Cd4HgTe5 (I-4m2)
functional: rev-vdW-DF2
calculated bandgap: 0.33 eV
experiment: Cd4HgTe5 (alloy, F-43m): band gap = 1.05 eV (300 K, optical transmission)

ytterbium iron germanide (YbFe₂Ge₂) (I4/mmm), (100) surface, 3.9 Å thin film
functional: HSE06 hybrid DFT
calculated bandgap: 0.00 eV
experiment: bulk YbFe2Ge2 (I4/mmm): band gap = 0 eV (a metal, no gap)

titanium zirconium oxide (Ti₃ZrO₈) (I4̄2m)
functional: revTPSS
calculated bandgap: 2.69 eV

uranium iridium germanide (UIr₂Ge₂) (P4/nmm)
functional: HSE06 hybrid DFT
remark: not the ground state
calculated bandgap: 0.00 eV